- SnO₂ (P4₂/nmc, tetragonal): BLYP volume per atom 12.6 Å^3/atom [expt.: SnO2 (P42/mnm): volume = 11.91 Å³/atom (diffraction)]
- ZnCd₂MgO₄ (Pm, monoclinic), (001)-plane biaxial strain: +3.6%: DFT (PBEsol) calculated direct gap Eg,dir 0.497 eV
- Pt₂HfSSe₅, atomically thin sheet, +2% uniaxial strain along the shortest lattice vector: DFT (PBE) calculated E_gap 0.82 eV
- Rh₂Lu Laves phase: DFT (PBE) mean density of states in a window of roughly ±0.2 eV centred on EF 0.587 states/eV per atom